CeRh3 [Pm-3m]
functional: B3LYP
atomic volume: 17.0 Å³/atom
experiment: volume = 16.28 Å³/atom (diffraction)

Tl2TeI6 [P2_1/c]
functional: HSE06
calculated Eg (direct): 2.35 eV
experiment: optical gap = 1.47 eV (optical)

α-P4S3 [Pnma]
functional: PBE
calculated Eg (direct): 2.81 eV

tetragonal Nb5Ge3
functional: r²SCAN
atomic volume: 16.7 Å³/atom

tetragonal trinickel phosphide
functional: LDA
formation energy: -0.54 eV/atom
experiment: formation enthalpy = -50.2 kcal/mol (298 K)

Mg2Pb [Fm-3m]
functional: vdW-DF3-opt2
formation energy: -0.09 eV/atom
experiment: formation enthalpy = -52.72 kJ/mol

orthorhombic GeS [Pnma], on the r2SCAN+rVV10 structure
functional: G0W0 and the Wannier-Mott model, for the lowest exciton, which may be dark or indirect
remark: with the binding by the Wannier–Mott model
calculated optical (excitonic) gap: 1.81 eV
experiment: band gap = 1.65 eV

marcasite-type OsAs2
functional: SCAN
atomic volume: 16.8 Å³/atom
experiment: volume = 16.66 Å³/atom (298 K, diffraction)